FeAl2F9 (P-3m1), -1% biaxial strain in the (0001) plane / LDA / maximum local spin moment: 4.311 Bohr magnetons
WMoO6 (Fm-3m), +0.5% uniaxial strain along [111] / PET-OMat-S (machine-learned potential) / volume: 14.1 Å^3/atom
Bi2 Te1 (No. 164), (0001) biaxial strain, ε = +0.75% / PBE+D3 / volume: 34.4 Å^3/atom
Co4 Nb1 W1 (No. 216) / AM05 / magnetization M: 0.08 μB/atom
Al1 B1 P2 (No. 160) / r2SCAN / a: 3.525 angstrom / length of lattice vector c: 17.83 angstrom / mass per unit volume: 2.589 g/cm³ / mean nearest-neighbour (NN) spacing: 2.083 angstrom
anti-CdI2-type Ta$_2$C, (0001) biaxial strain, ε = -1% / revPBE (remark: doubtful: the k-mesh, or the interpolation on it, may be too coarse) / density of electronic states g(E) within roughly 0.2 eV on either side of the Fermi level: 0.234 states/eV per atom / ⟨v$_F$⟩: 4.105 10⁵ m/s
In3 N8 Sc4 Y1 (No. 6), (001) biaxial strain, ε = +0.8% / HSE06 / calculated lowest direct band-gap energy E$_{dir}$: 2.137 eV
ordered Na$_{0.5}$Li$_{0.5}$Ta$_{0.5}$Nb$_{0.5}$O$_3$ (No. 146) / PBEsol / calculated lowest direct band-gap energy E$_{dir}$: 4.213 eV
C3 Ge2 Si3 Sn2 (No. 160), (0001) biaxial strain, ε = -2% / PBEsol / a: 3.518 angstrom / length of lattice vector c: 45.09 angstrom / mass per unit volume: 5.184 g/cm³ / mean nearest-neighbour (NN) spacing: 2.085 angstrom / minimum first-shell distance around Sn: 2.164 angstrom / maximum distance from Sn to its first-shell neighbors: 2.176 angstrom
rock-salt AlN, at a pressure of 10 GPa / PW91 / B$_0$: 294 GPa; vs experiment: AlN (Fm-3m) at ambient pressure: bulk modulus = 304 GPa (shock compression equation of state)
ordered YGa$_{0.5}$Al$_{0.5}$O$_3$ (No. 146), using the Sc$_2$GaAlO$_6$ cell parameters / HSE06 / calculated lowest direct band-gap energy E$_{dir}$: 6.559 eV
rock-salt TiC (No. 225), (001) biaxial strain, ε = -0.75% / PW91 / density of electronic states g(E) within roughly 0.2 eV on either side of the Fermi level: 0.146 states/eV per atom